DFT results

Calculations on a (101)-oriented surface of SnGe₂O₆ (P4₂/mnm, No. 136) with r2SCAN+rVV10 yield an E_surf of 1.22 J m-2.

Calculations on H at an interstitial site in ScFeGa₅ (P4/mmm, No. 123) with DFT (r2SCAN) yield a H–host binding energy for a single guest atom of -0.61 eV, a ΔV on adding one H atom of 1.0 Å^3 and a change in total magnetic moment of the cell on adding one H atom of 0.47 μB.

Calculations on Mg₃CrN₄ (I4̄2m, No. 121) with r2SCAN+rVV10 yield a magnetic moment of 0.00 μB per atom.

With DFT (r2SCAN), we obtain for TiNbAl₂ (I4/mmm, No. 139) a bulk modulus of 138 GPa.

Calculations on ZnAlPS (Pna2₁, No. 33) with hybrid DFT (HSE06) yield a theoretical E_g of 3.44 eV.

Calculations on In₄SbAsP₂ (I4̄2m, No. 121) with r2SCAN+rVV10 yield a bulk modulus of 61 GPa.

With a search for surface states (r2SCAN), we obtain for Al₂Te₃ (Cmc2₁, No. 36) a theoretical combined extension of occupied and unoccupied surface states into the gap of 0.63 eV, a theoretical extent of occupied surface states into the band gap of 0.63 eV and a theoretical energy depth to which empty surface states extend into the bandgap of 0.00 eV.

With DFT (r2SCAN), we obtain for TbWN₃ (Iba2, No. 45) (remark: 4f moments left out) a magnetic moment of 0.00 μB per atom.

With DFT (r2SCAN), we obtain for a (001)-oriented surface of K₂Ta₅N₈ (P2/m, No. 10) an E_surf of 0.28 J m-2.

Calculations on MgIn₂Te₄ (I4̄, No. 82) with HSE06 with spin-orbit coupling where it matters, at 300 K yield a hole density-of-states effective mass (HSE06) of 0.67 m_0.

With DFT (r2SCAN), we obtain for Na₃InV₂O₈ (Pnnm, No. 58) a calculated density of 3.75 g cm⁻³, a formation energy with respect to competing phases of 7 meV per atom and an energy of cohesion of 5.05 eV per atom.

Calculations on WS₂ (P6̄m2, No. 187) with HSE06+D3 yield a magnetic moment of 0.00 μB per atom.

With DFT-PBEsol, we obtain for Be₂BPN₄ (I4̄, No. 82) a bulk modulus of 267 GPa.

Calculations on NaCa2YO4 (I41/amd) (ion: Cu, by: interstitial, directions: 1) with a search for hops corrected in HSE06 (with a learned potential, which alone relaxed some or all structures) yield a HSE06-calculated migration energy E_m of Cu_i along the easiest route of 1.99 eV.

Calculations on NaPtGa2 (R-3m) with hybrid DFT (HSE06) yield a theoretical E_g of 0.00 eV.

With r2SCAN+U, we obtain for ScRhMo2O8 (Immm) a bulk modulus of 233 GPa.

With DFT (r2SCAN), we obtain for Pb₂Hf₅N₄ (R3̄m, No. 166) a volume per atom of 16.1 Å3/atom.

With DFT (r2SCAN), we obtain for Ac₃Os₄Ge₁₃ (I4̄m2, No. 119) a ΔE_f of -0.24 eV per atom.

Calculations on the (10-14) surface of Hg3Al2C (P63/mmc) with DFT (r2SCAN) (remark: perhaps lowered by a distortion) yield an E_surf of 0.60 J m-2.

With r2SCAN+rVV10, we obtain for the (100) surface of Cs4AsCl3 (P21) an E_surf of 0.17 J m-2.

With r2SCAN+rVV10, we obtain for a (011̄5)-oriented surface of Li₃Sr₂Bi (R3̄m, No. 166) a workfunction of 2.74 eV.

With DFT (r2SCAN), we obtain for a (0001)-oriented surface of Tl₃In₃WO₁₂ (R3, No. 146) an E_surf of 0.63 J m-2.

Calculations on a (201)-oriented surface of Pd₅Cu₂Ge (Pbam, No. 55) with DFT (r2SCAN) yield an E_surf of 1.44 J m-2.

With r2SCAN+rVV10, we obtain for Rb₂WO(O₂)F₄ (Cmc2₁, No. 36) a magnetic moment of 0.00 μB per atom.

With DFT-PBEsol, we obtain for Ca₅LuGe₃ (Imm2, No. 44) a ΔE_f of -0.58 eV per atom.

Calculations on MgTiN₂ (R3̄m, No. 166) with DD-r2SCANH yield an E_g^dir − E_g (DD-r2SCANH) of 1.15 eV.

Calculations on NiMoO(PO₄)₂ (Pnma, No. 62) with r2SCAN+U yield a specific capacity Q at full Li insertion of 73 mAh/g.

Calculations on CaAl₂O₄ (P2₁/m, No. 11) with PBEsol ΔSCF, scaled to measurement yield an estimated lowest 4f→5d absorption energy of Ce³⁺ of 3.41 eV.

With hybrid DFT (HSE06), we obtain for Rb4CdW2O6F6 (R-3m) a theoretical min. direct gap of 4.78 eV and a theoretical band gap including spin-orbit coupling of 4.76 eV.

Calculations on Ba₁₆Sr₇HgU₈O₄₈ (I4/mmm, No. 139) with DFT (r2SCAN) yield a magnetic moment of 0.00 μB per atom.

Calculations on CsB₄O₆ (P2₁/c, No. 14) with DFT (r2SCAN) yield a ΔE_f of -2.42 eV per atom.

Calculations on interstitial C in ZrNi4As2 (P42/mnm) with DFT (r2SCAN) yield a C–host binding energy for a single guest atom of -2.35 eV, a ΔV on adding one C atom of 11.9 Å^3 and a change in total magnetic moment of the cell on adding one C atom of -3.56 μB.